Calculated properties

layered perovskite distrontium titanate, strained +3% in shear between [110] and [001]
functional: HSE06
calculated bandgap: 3.54 eV
experimental value: unstrained Sr2TiO4 (I4/mmm): band gap 3.25 eV (powder, photoelectrochemical photocurrent spectrum)

SnSiC$_4$P$_8$ in P$\bar{4}$3m
functional: PBEsol
calculated bandgap: 0.00 eV

Hf4CN2 in P-1
functional: optB88-vdW
calculated bandgap: 0.00 eV

In2GaAlAs4 in I-42m
functional: PBEsol
calculated bandgap: 0.26 eV